Calculated properties

| crystal | symmetry | system | functional | remark | result | measured |
|---|---|---|---|---|---|---|
| manganese gold gallium carbide (Mn6AuGaC2) | P4/mmm | biaxially strained by +1% in the (100) plane, cell otherwise fixed | r²SCAN | - | magnetic moment 1.88 μ_B/atom | - |
| MgHgSeTe | Pmm2 | - | GGA-PBE | - | average volume per atom 32.1 Å³/atom | - |
| intermetallic AgCu3Ni2Sn2 | Pmm2 | - | PET-OMat-S (machine-learned potential) | without LO-TO splitting | top zone-centre optical mode 206 1/cm | - |
| tin tungsten telluride (SnWTe4) | P3m1 | - | MACE-MPA-0 (machine-learned potential) | doubtful: it includes the strain energy of another functional's geometry | formation energy 0.07 eV atom⁻¹ | - |
| CuGaO2 | R3m | at 1.5 GPa | GGA-PBE | - | volume change -1.572 % | - |
| tantalum titanium carbide (Ta5TiC6) | C2/m | -1.5% equibiaxial strain in (001) | GGA-PBEsol | - | near-Fermi-level density of states (DOS, window half-width ≈ 0.4 eV) 0.309 states/eV per atom; elastic strain energy 10.23 meV per atom; mean in-plane stress σ∥ (positive = tensile) -10.20 GPa | - |
| mercury zinc oxide (HgZn2O3) | R3 | +2.4% equibiaxial strain in (0001) | GGA-PBEsol | - | unit cell dimension a 5.918 Å; unit-cell parameter c 16.35 Å; ρ_calc 7.621 g/cm³; mean nearest-neighbour (NN) spacing 2.021 Å; shortest Hg–X distance (X in the first shell) 2.215 Å; longest Hg–X distance (X = first-shell neighbor) 2.299 Å | - |
| rutile IrO2 | - | - | rev-vdW-DF2 | - | elastic stiffness c33 638.3 GPa; elastic stiffness c44 112.2 GPa; Poisson's ratio from the Hill-averaged bulk and shear moduli 0.334 | - |
| LiNO3 | R-3c | +1% [11-20] uniaxial strain | GGA-PBEsol | without LO-TO splitting | top zone-centre optical mode 1410 1/cm | unstrained LiNO3 (R-3c): highest zone-centre phonon 1385 cm⁻¹ (single crystal, polarized Raman spectroscopy) |
| GaIn3Se3S | - | freestanding sheet, in-plane εxx = εyy = -1.5% | GGA-PBE | doubtful | CBM depth below vacuum 4.11 eV | - |
| Ge2HfTiO6 | P4/mmm | in the Sn2HfTiO6 lattice | GGA-PBEsol | - | computed direct band gap 1.577 eV | - |
| intermetallic Fe4Co3Pt | Cmmm | +2% [010] uniaxial strain | LAK | - | magnetic moment 2.31 μ_B/atom | - |
| SiSb2 | Pa-3 | - | PET-OMAD-S (machine-learned potential) | - | longitudinal wave velocity of the polycrystalline aggregate 3.738 km s⁻¹; shear sound speed (polycrystalline) 1.764 km s⁻¹; Debye temperature from elastic constants 204.1 K | - |
| TaNb4P5 | R-3m | at 12 GPa | TPSS | - | computed band gap 0.00 eV | - |
| hcp Pt | - | - | r²SCAN | - | near-Fermi-level density of states (DOS, window half-width ≈ 0.2 eV) 1.600 states/eV per atom | - |
| intermetallic TaCu | R-3m | biaxially strained by +2.25% in the (0001) plane, cell otherwise fixed | GGA-PBE | - | near-Fermi-level density of states (DOS, window half-width ≈ 0.2 eV) 0.756 states/eV per atom; Fermi velocity averaged over the Fermi surface 5.198 10⁵ m/s | - |
| lanthanum gallium nitride (LaGa2N3) | P-3m1 | - | GGA-PBE | - | average volume per atom 12.7 Å³/atom | - |
| rock salt SnAs | Fm-3m | - | DFT-LDA | - | average volume per atom 22.7 Å³/atom | - |
| WCrN | P4/nmm | - | PET-OMat-S (machine-learned potential) | without LO-TO splitting | top zone-centre optical mode 548 1/cm | - |
| ZrOS | P213 | - | GGA-PBEsol | - | Poisson's ratio from the Hill-averaged bulk and shear moduli 0.331; longitudinal wave velocity of the polycrystalline aggregate 6.602 km s⁻¹; shear sound speed (polycrystalline) 3.318 km s⁻¹; Debye temperature from elastic constants 445.1 K | - |
| scandium gallium nitride (Sc2GaN3) | Pm | - | GGA-PBEsol | - | ρ_calc 4.203 g/cm³; mean nearest-neighbour (NN) spacing 2.018 Å; unit cell dimension a 5.810 Å; length of lattice vector b 3.347 Å; unit-cell parameter c 8.196 Å; β (conventional cell) 90.08 ° | - |
| Cd2SeTe | P3m1 | - | GGA-PBE | without LO-TO splitting | top zone-centre optical mode 164 1/cm | - |
| hafnium molybdenum oxide (HfMoO5) | I4mm | - | GGA-PBEsol | - | unit cell dimension a 5.255 Å; unit-cell parameter c 9.618 Å; ρ_calc 4.432 g/cm³; mean nearest-neighbour (NN) spacing 1.855 Å | - |
| Nb4S5Se3 | P3m1 | +2% equibiaxial strain in (0001) | PBE+D3(BJ) | - | elastic strain energy 10.07 meV per atom; mean in-plane stress σ∥ (positive = tensile) 4.111 GPa | - |
| hexagonal close-packed Pd | - | under an applied pressure of 6 GPa | vdW-DF-cx | - | near-Fermi-level density of states (DOS, window half-width ≈ 0.2 eV) 2.206 states/eV per atom; Fermi velocity averaged over the Fermi surface 2.355 10⁵ m/s | - |
| YCrO3 | Pnma | spins alternating (110) planes | AM05 | - | magnetic moment 0.00 μ_B/atom | - |
| cubic perovskite NiKF3 | Pm-3m | - | PBE0 | not the ground state | computed band gap 6.01 eV | band gap 6.2 eV (cubic perovskite, approximate value) |
| AgCuHgI4 | P222 | -2% biaxial strain in the (001) plane | GGA-PBE | - | average volume per atom 37.0 Å³/atom | - |
| tin hafnium sulfide (SnHfS4) | P3m1 | - | rVV10 | doubtful: it includes the strain energy of another functional's geometry | formation energy -1.09 eV atom⁻¹ | - |
| scandium indium boride (ScIn3B3) | R3m | - | GGA-PBEsol | - | formation energy 0.48 eV atom⁻¹ | - |
| BC8 C | - | +2.4% equibiaxial strain in (110) | SCC-DFTB (tight binding) | - | directional harmonic mean hole mass ⟨1/mh*⟩⁻¹ 0.631 m0 | unstrained C (diamond, Fd-3m): hole mass 0.75 m_e (Hall effective mass) |
| scandium aluminum nitride (ScAlN2) | P4/mmm | - | GGA-PBE | - | formation energy -1.41 eV atom⁻¹ | - |